DFT results

Q: What does HSE06@PBE give for Ta2O5 (I4/mmm, No. 139)?
A: The calculated smallest direct gap is 3.459 eV.
Measurements on Ta2O5 (Amm2) find a band gap of 4.0 eV (powder, diffuse reflectance).

Q: What does DFT-PBEsol give for GaAlNP (P3m1, No. 156) (remark: without LO-TO splitting)?
A: The highest zone-center phonon is 673 cm-1.

Task: estimate the HSE06@PBE result for SnPbSSe (P3m1).
Answer: calculated smallest direct gap 1.068 eV

Q: What does GFN1-xTB (tight binding) give for Ga3Al3AsP5 (P1)?
A: The lowest optical phonon at the zone centre (negative if imaginary) is 85.26 cm⁻¹.

Task: estimate the PET-OMat-S (machine-learned potential) result for RuPtGeSi (P21, No. 4).
Answer: shear modulus (Hill average) 59.96 GPa and Young's modulus (Hill average) 162.8 GPa

Task: estimate the DFT-PBEsol result for rock-salt NbC (Fm-3m) (-2.4% biaxial strain in the (001) plane).
Answer: lowest optical phonon at the zone centre (negative if imaginary) 506.4 cm⁻¹

Task: estimate the DFT-PBE result for Al3V3As8 (R3, No. 146).
Answer: magnetic moment 0.57 μB/atom

Task: estimate the DFT-PBEsol result for ordered SnS0.25Se0.5Te0.25 (Pm, No. 6) (lattice fixed to that of Ge4SSe2Te) (remark: doubtful).
Answer: density of states within about 0.2 eV of the Fermi level 0.065 states/eV per atom

Task: estimate the DFT-PBEsol result for Sc2Hf2Al3 (P6/mmm, No. 191).
Answer: formation energy -0.36 eV/atom

Task: estimate the DFT-PBE result for In3BAs4 (Pm, No. 6) (+4.5% [010] uniaxial strain, lateral dimensions fixed).
Answer: mean distance to the nearest neighbour 2.417 Å, shortest distance from B to its first shell of neighbours 2.101 Å and longest distance from B to its first shell of neighbours 2.458 Å

Task: estimate the DFT-PBEsol result for RuNiGe (P63/mmc, No. 194).
Answer: volume 12.7 Å³/atom

Task: estimate the DFT-PBE result for LaIr3Si2 (P6/mmm, No. 191) ((0001) in-plane biaxial strain of -1%).
Answer: strain normal to the (0001) plane 0.708 %

Q: What does DFT-PBE give for low cristobalite (SiO2) (remark: doubtful: it includes the strain energy of another functional's geometry)?
A: The energy relative to the Cmce structure is -8.09 meV/atom.

Task: estimate the DFT-r2SCAN result for YInAlGaO6 (R3, No. 146) ((0001) in-plane biaxial strain of +0.5%).
Answer: volume 10.7 Å³/atom

Q: What does DFT-PBEsol give for NaMg14Nb (P-6m2) (-1.5% biaxial strain in the (11-20) plane)?
A: The volume is 21.9 Å³/atom.

Task: estimate the DFT-PBE result for ordered Hf0.25Zr0.75O2 (C2/m, No. 12).
Answer: volume 11.1 Å³/atom

Q: What does DFT-PBE give for Fe21In2B6 (Fm-3m, No. 225)?
A: The volume is 10.7 Å³/atom.

Task: estimate the DFT-PBE result for SnGe4Si (P21, No. 4) (remark: doubtful: it includes the strain energy of another functional's geometry).
Answer: formation energy 0.05 eV/atom

Q: What does WC give for BP (P-6m2)?
A: The formation energy is 0.81 eV/atom.
Measurements on BP (F-43m) find a formation enthalpy of -115 kJ/mol (give or take 0.024, from β-rhombohedral boron and white phosphorus, at 298 K, by fluorine combustion calorimetry).

Q: What does DFT-PBEsol give for TaTi3Si4 (Pm, No. 6)?
A: The volume is 14.6 Å³/atom.

Task: estimate the DFT-PBE result for Zr6GaSn (P-6m2, No. 187) ((0001) in-plane biaxial strain of -3%).
Answer: lattice constant a 6.038 Å, lattice constant c 5.230 Å, density 7.399 g/cm³, mean distance to the nearest neighbour 2.990 Å, shortest distance from Ga to its first shell of neighbours 3.019 Å and longest distance from Ga to its first shell of neighbours 3.127 Å

Q: What does PET-MAD-S 1.6 (machine-learned potential) give for wurtzite AlSb (+3% shear deformation between [11-20] and [0001])?
A: The energy relative to the unstrained cell is 1.979 meV/atom and the shear stress is 0.700 GPa.

Task: estimate the r²SCAN+D3(BJ) result for wurtzite AlN (P63mc) (-2.4% biaxial strain in the (10-10) plane).
Answer: lowest optical phonon at the zone centre (negative if imaginary) 249.0 cm⁻¹ and mean electronic relative permittivity 4.146
Measurements on unstrained AlN (P63mc) find an electronic permittivity of 4.6.

Task: estimate the SevenNet-0 (machine-learned potential) result for NbW (Pm-3m, No. 221).
Answer: shear modulus (Hill average) 39.70 GPa, Young's modulus (Hill average) 113.1 GPa and energy relative to the Cmmm structure -10.35 meV/atom